Calculated properties

* KLuS2 [R-3m], +1.5% biaxial strain parallel to (10-10): PET-OMat-S+D3(BJ) (machine-learned potential) average volume per atom 24.5 Å^3/atom; vs experimental value: unstrained KLuS2 (R-3m): volume 24.61 Å³/atom (301 K, diffraction)
* AgAl [Pmmn], -1.2% biaxial strain parallel to (010): RPBE average volume per atom 17.2 Å^3/atom; vs experimental value: unstrained AgAl (R-3m): volume 17.18 Å³/atom (diffraction)